| crystal | space group | system | functional | calculated electronic band gap [eV] | expt. |
|---|---|---|---|---|---|
| NiCo5 | P2/m | - | r²SCAN+rVV10 | 0.0 | - |
| rhombohedral ScNaTe₂ | R3m | on the lattice of ScAgTe2 | HSE | 1.8 | unstrained ScNaTe2 (R-3m): band gap 1.2 eV (powder, optical absorption) |
| orthorhombic Mg₂Cd₃Se₂Te₃ | Imm2 | at 4 GPa | DFT-LDA | 1.1 | - |
| cubic Mg₆GeO₈ | Fm3̄m | -3% biaxial strain in the (001) plane | r²SCAN | 5.3 | - |
| orthorhombic TaMoAu₂ | Cmmm | - | r²SCAN-L | 0.0 | - |
| ilmenite-type ZnSnO3 | R-3 | - | DD-r²SCANH | 4.4 | optical gap 3.7 eV (at an unstated temperature, by optical absorption) |
| orthorhombic K₂InGaH₄ | Amm2 | - | DFT-LDA | 1.2 | - |
| tetragonal Ba₃In₂O₆ | I4/mmm | +1.5% shear strain between [110] and [001] | HSE | 2.1 | unstrained Ba3In2O6 (tetragonal, I4/mmm): band gap 2.8 eV (powder) |
| orthorhombic Sc₂HfN₃ | Immm | - | r²SCAN+rVV10 | 0.0 | - |
| orthorhombic WNb₂C₃ | Amm2 | - | HSE12s | 0.0 | - |
| InGaAlSb2As | Cc | - | SCAN0 | 1.8 | - |
| hcp hafnium | P6₃/mmc | +1% biaxial strain in the (10-10) plane, other dimensions held | HSEsol | 0.0 | unstrained Hf (hcp, P63/mmc): band gap 0 eV (a metal, no gap) |